DFT results

Within DFT (PBE), wurtzite cadmium(II) selenide(10-10) (thickness t = 7.5 Å) is found to have an ionization potential of 5.64 eV. Experimentally, CdSe (P63mc) has an ionisation energy of 6.62 eV (photoemission). Ca4SnPbO8 (#10) was studied in DFT (PBE), where its arithmetic mean of the Voigt and Reuss shear moduli equals 56.72 GPa, its modulus of elasticity (Hill average) equals 145.2 GPa, its maximum zone-centre vibrational frequency of the computational cell equals 562.9 cm-1, its excess enthalpy over a mechanical mixture of Pbam Ca2PbO4 and Pbam Ca2SnO4 equals 3.412 meV/atom, its Voigt-Reuss-Hill Poisson ratio ν_VRH equals 0.280 and its longitudinal wave velocity of the polycrystalline aggregate equals 5.953 km s⁻¹. hexagonal diamond elemental tin(0001) (d_slab = 3.8 Å, hydrogen termination) was studied in DFT-LDA, where its ionization potential equals 5.02 eV. antifluorite dipotassium monosulfide(111) (thickness t = 12.7 Å) was studied in HSE06@PBE, where its theoretical minimum vertical band gap equals 3.057 eV. Within r²SCAN+rVV10, a sheet of Bi2Te3 (R-3m) (1 layer) (remark: doubtful: it includes the strain energy of another functional's geometry) is found to have a heat of formation of -0.20 eV/atom. A two-dimensional crystal of thorium tritelluride (#11) (2L) was studied in r²SCAN+rVV10, where its electron affinity χ equals 4.95 eV. BaAg2TiSe4 (#23) was studied in DFT (PBEsol), where its V/N equals 26.0 A^3/atom. Within HSE06@PBE, N substituting for O in ZrO2 (P42/nmc) (25% N) (remark: doubtful) is found to have a theoretical maximum gap around the Fermi energy of 1.699 eV. In the lab, undoped ZrO2 (tetragonal, P42/nmc) shows a band gap of 5.8 eV. The (001) surface of ScAlO3 (C2/m) (19.2 Å film) was studied in DFT-LDA, where its theoretical minimum vertical band gap equals 3.849 eV. The (100) surface of monoclinic GaAlO3 (C2/m) (5.9 Å film) was studied in HSE06@PBE, where its electron affinity χ equals 3.55 eV. Si2CGe(100) (#115) (thickness t = 12.2 Å) was studied in PBE+D3(BJ), where its work function Φ equals 4.27 eV. Zn2SO (#123) was studied in r2SCAN meta-GGA (remark: doubtful: it includes the strain energy of another functional's geometry), where its excess enthalpy over a mechanical mixture of Fm-3m ZnO and Fm-3m ZnS equals 242.1 meV/atom. Within PET-MAD-S 1.6 (machine-learned potential), Ga2AlNP2 (Cm) is found to have a bulk modulus K of 101 GPa. A neutral Ge-site vacancy (VGe) in GeSi2O6 (#5) (36-atom supercell) was studied in DFT (PBE), where its net spin magnetic moment per cell equals 3.999 Bohr magnetons and its highest spin magnetic moment among all atomic sites equals 0.738 Bohr magnetons. Within Stillinger-Weber (force field), the (11-20) surface of CdHgSSe (R3m) (8.6 Å film) is found to have an E_surf of 0.70 J/m². A (110)-cut slab of Li2GaPTe (thickness ≈ 10 Å, indices referred to the ordered cell, Ag substituted for the outermost Li) was studied in r2SCAN meta-GGA (remark: doubtful), where its D(E) averaged from about 0.2 eV below to about 0.2 eV above EF equals 0.317 states/eV per atom. ordered Hg0.6Zn0.4Se0.4Te0.6(11-20) (#160) (thickness t = 8.9 Å) was studied in DFT (PBE), where its theoretical minimum vertical band gap equals 0.906 eV. Within WC, the (010) surface of TiGeSi (Fdd2) (6.4 Å film) (remark: doubtful: it includes the strain energy of another functional's geometry) is found to have an E_surf of 1.89 J/m². Within WC, TaNbC (#156) is found to have a D(E) averaged from about 0.4 eV below to about 0.4 eV above EF of 0.387 states/eV per atom. Within DFT-LDA, a neutral Zn-site vacancy (VZn) in ordered Zn0.25Cd0.75S (#215) (32-atom supercell) is found to have a theoretical maximum gap around the Fermi energy of 1.135 eV and a theoretical HOMO-LUMO energy gap ΔEHL of 0.000 eV. Within DFT (PBEsol), ZrGeO4 (Cmmm) is found to have a static dielectric constant κ of 24.2. A neutral Ga-on-S antisite defect (GaS) in a sheet of gallium monosulfide (36-atom simulation cell, S-rich chemical potentials) was studied in r²SCAN+rVV10 (remark: doubtful: it includes the strain energy of another functional's geometry), where its defect formation enthalpy ΔHf equals 5.40 eV. Within DFT (PBEsol), a neutral interstitial H atom (H(i)) in SnTi2O6 (#5) (36-atom supercell) is found to have a maximum atomic displacement in the host lattice of 1.001 angstrom. RuCu2Al6(10-10) (#164) (thickness t = 10.6 Å) was studied in PET-MAD-S 1.6 (machine-learned potential), where its E_surf equals 1.65 J/m².